{"formula": "Pb3C2Ge", "sg": "P3m1", "case": "point defect B(C) (site 2 of 2), 5.56% B-doped", "xc": "DFT-PBE", "density of states within about 0.4 eV of the Fermi level [states/eV per atom]": 0.247}
{"formula": "Zn2Mg3O5", "sg": "R-3m", "case": "point defect V(Mg)^× (site 2 of 2), 40-atom supercell, referenced to the pure elements", "xc": "DFT-r2SCAN", "remark": "doubtful: it includes the strain energy of another functional's geometry", "formation energy [eV]": 8.3}
{"formula": "VCoSi", "sg": "F-43m", "case": "(110) surface, 5.7 Å film", "xc": "DFT-PBEsol", "surface energy [J/m2]": 3.0}
{"formula": "VN", "sg": "P63/mmc", "case": "(10-10) surface, 7.1 Å film", "xc": "DFT-r2SCAN", "density of states within about 0.2 eV of the Fermi level [states/eV per atom]": 0.651}
{"formula": "α-germanium selenide", "sg": "Pnma", "case": "two-dimensional (2D) nanosheet, N = 3 layers", "observed": "GeSe (Pnma): band gap = 1.26 eV (nanostructure, 4 layers, diffuse reflectance)", "xc": "HSE06@PBE", "computed band gap [eV]": 1.4}
{"formula": "Sn2SiGeO8", "sg": "Immm", "xc": "DFT (LDA)", "remark": "doubtful: it includes the strain energy of another functional's geometry", "energy of mixing from SnGeO4 and SnSiO4 in the Cmmm structure [meV/atom]": 2.762}
{"formula": "WSiC2", "sg": "P3m1", "case": "point defect V(C)^× (next to 4 W), periodic cell with 32 atoms", "xc": "DFT-PBEsol", "mean outward shift of the defect site's first shell of neighbours [Å]": -0.276, "largest shift of a host atom [Å]": 0.302}
{"formula": "CsCl-type LiAg", "sg": "Pm-3m", "case": "(110) surface, 4.4 Å film", "xc": "DFT-PBEsol", "remark": "doubtful", "density of states within about 0.2 eV of the Fermi level [states/eV per atom]": 0.320}
{"formula": "TiZr2N3", "sg": "P-3m1", "case": "point defect Hf(Zr), 25% Hf-doped", "xc": "DFT-PBEsol", "density of states within about 0.4 eV of the Fermi level [states/eV per atom]": 0.355}
{"formula": "MnP-type nickel monosilicide", "sg": "Pnma", "case": "point defect Ga(Si), site fraction 1/16", "xc": "DFT-r2SCAN", "remark": "doubtful: the k-mesh, or the interpolation on it, may be too coarse", "lattice constant a [Å]": 5.154, "lattice constant b [Å]": 3.310, "lattice constant c [Å]": 5.617}
{"formula": "BaSi6N8O", "sg": "Cm", "case": "vanadium on the Si site (next to 3 N and 1 O), site fraction 1/12", "xc": "DFT-r2SCAN", "net spin moment of the cell [μB]": 0.998, "largest spin moment on one atom [μB]": 0.956}
{"formula": "B20 CoSi", "sg": "P213", "case": "neutral Co vacancy, 32-atom cell, Si-rich", "xc": "DFT-PBE", "remark": "doubtful: it includes the strain energy of another functional's geometry", "formation energy [eV]": 0.2}